With PBEsol, we obtain for Te2Ta2S9 (Fdd2) a volume of 23.6 Å³/atom.

Calculations on WP (P-6m2) with CHGNet 0.3.0 (machine-learned potential) yield a volume of 14.4 Å³/atom. Measurements on WP (Pnma) find a volume of 14.39 Å³/atom (diffraction).

With PBEsol, we obtain for ZrCrNbN3 (Imm2) (under an applied pressure of 16 GPa) a volume of 9.8 Å³/atom.

With PBE, we obtain for Hf2SiGe (Pmmm) a volume of 18.5 Å³/atom.

Calculations on ordered Cd0.25Hg0.25Zn0.5S (P3m1) with PBEsol yield a volume of 22.1 Å³/atom.

Calculations on LiH (Fm-3m) (+3% uniaxial strain along [110]) with r2SCAN yield a volume of 8.2 Å³/atom. When unstrained LiH (Fm-3m) is measured, the volume is 8.16 Å³/atom (diffraction).

Calculations on wolframite-type ScTaO4 with PBEsol yield a volume of 11.6 Å³/atom.

With MACE-MPA-0 (machine-learned potential), we obtain for orthorhombic PtSi (Pnma) (+2% uniaxial strain along [010]) a volume of 15.3 Å³/atom. In experiments on unstrained PtSi (Pnma), the volume is 14.79 Å³/atom (diffraction).

With PBEsol, we obtain for YTlOSe (Pmm2) a volume of 27.8 Å³/atom.

Calculations on Ga2PBi (R3m) (ε_[0001] = -1%, uniaxial) with PBE yield a volume of 26.7 Å³/atom.

Calculations on GaI3O9 (P63) with PBE yield a volume of 15.5 Å³/atom. Experiment gives it a volume of 14.56 Å³/atom (290 K, diffraction).

With MACE-MPA-0 (machine-learned potential), we obtain for Cu2PbO2 (C2/c) a volume of 15.7 Å³/atom. Experimentally, it has a volume of 15.08 Å³/atom (diffraction).

Calculations on Be3ZnTe4 (R3m) with PBEsol yield a volume of 23.5 Å³/atom.

With LDA, we obtain for 3R-MoS2 ((0001) plane strained biaxially by -0.75%) a volume of 16.7 Å³/atom. Measurements on unstrained MoS2 (R3m) find a volume of 17.73 Å³/atom (diffraction).

With GFN1-xTB (tight binding), we obtain for ordered Ga0.5Al0.5P (P3m1) (ε_[0001] = +1.6%, uniaxial) a volume of 22.1 Å³/atom.

With PET-OMAD-S+D3(BJ) (machine-learned potential), we obtain for Sn2PtS4Se2 (P3m1) (under an applied pressure of 3 GPa) a volume of 19.0 Å³/atom.